According to TASK, FeCaOS (#4) (biaxial ε_∥ = +2.4%, (100) plane) has a largest spin moment on one atom of 3.574 μB.
At the PBEsol level, AuCaGe (#187) (lattice fixed to that of BaAuGe) shows a lowest optical phonon at the zone centre (negative if imaginary) of 37.99 cm⁻¹.
At the r2SCAN level, CaSr5GeO8 (#71) shows a density of 4.618 g/cm³, a mean distance to the nearest neighbour of 2.242 Å, a lattice constant a of 6.956 Å, a lattice constant b of 7.093 Å, a lattice constant c of 9.895 Å and a mean distance from Ca to its 6 nearest neighbours of 2.458 Å.
According to optB86b-vdW, Pt3MoMg2 (#123) has a density of states within about 0.2 eV of the Fermi level of 0.443 states/eV per atom.
According to r2SCAN, AuNaP2 (#8) (remark: doubtful: it relaxed to a cell whose proportions differ from the given one's by over 8%) has a hole mass (harmonic mean over directions) of 0.332 m_e.
At the HSE06 level, strontium metaborate (#66) shows a mean electron mass of 0.86 m_e.
At the PBEsol level, WRu5Al4 (P4/mmm) shows a volume of 13.5 Å³/atom.
According to HISS+SOC, AlIn3P4 (#121) (biaxial ε_∥ = -0.8%, (100) plane) has a calculated smallest direct gap of 2.405 eV. Measurements on AlIn3P4 (alloy, P63mc) find a band gap of 2.05 eV (nanostructure, 300 K, cathodoluminescence).
According to r2SCAN, In4AuAgNi2Cu2 (#8) has a bulk modulus of 107 GPa.
According to WC, GaZn2Ca3 (#123) (+1% biaxial (100) strain at constant perpendicular cell length) has a density of states within about 0.2 eV of the Fermi level of 0.518 states/eV per atom, an energy relative to the unstrained cell of 1.346 meV/atom and a mean in-plane stress, positive in tension of 0.928 GPa.
At the B1WC level, Ag2TlNaTe2 (#164) (lattice fixed to that of NaTlAu2Te2) shows a calculated band gap of 1.09 eV.
According to vdW-DF3-opt1, PbGe2Si3N8 (R-3m) has a calculated smallest direct gap of 0.956 eV.
According to MN12-SX, alpha-germanium telluride (#160) (uniaxial strain ∥ [1-100]: +1%, transverse dimensions constant) has a calculated band gap of 1.32 eV. Experimentally, unstrained GeTe (R3m) has an optical gap of 0.5 eV.
At the r2SCAN level, Mg2SnPbS2Se2 (Cm) (+2% uniaxial strain along [001]) shows a lowest optical phonon at the zone centre (negative if imaginary) of 40.13 cm⁻¹, a mean electronic relative permittivity of 8.886 and a long-wavelength refractive index (mean over directions) of 2.981.
According to rMS-RPBEl, PbSWO6 (#143) has a hole mass (harmonic mean over directions) of 2.924 m_e.
According to r2SCAN, CoGe (P6/mmm) (remark: without LO-TO splitting) has a top optical phonon of 371 cm-1.
According to AM05, NaLiCdO2 (P3m1) (-3% biaxial strain in the (11-20) plane) has a volume of 12.2 Å³/atom.
At the GAM level, SnIn5Sb3Te (#1) (remark: without LO-TO splitting) shows a top optical phonon of 164 cm-1.
According to PET-OMAD-S (machine-learned potential), rocksalt rubidium iodide (#225) has a volume of 48.5 Å³/atom. In the lab, it shows a volume of 49.21 Å³/atom (diffraction).
At the r2SCAN+SOC level, AuCu3V2Nb4 (#38) (remark: doubtful: it includes the strain energy of another functional's geometry) shows an energy of mixing from Nb2VAu2 and Nb2VCu2 in the I4/mmm structure of -5.505 meV/atom.
According to PET-OMat-S (machine-learned potential), NiRuNb2 (#123) (remark: without LO-TO splitting) has a top optical phonon of 245 cm-1.
According to rev-vdW-DF2, Mg3BaO4 (#65) has a mean electron mass of 0.30 m_e.
According to r2SCAN, H4SnNCl3 (#146) has a calculated band gap of 2.84 eV.
At the LDA level, zirconium monosulfide (#129) (+2% biaxial (001) strain at constant perpendicular cell length) shows an energy relative to the unstrained cell of 15.18 meV/atom and a mean in-plane stress, positive in tension of 6.840 GPa.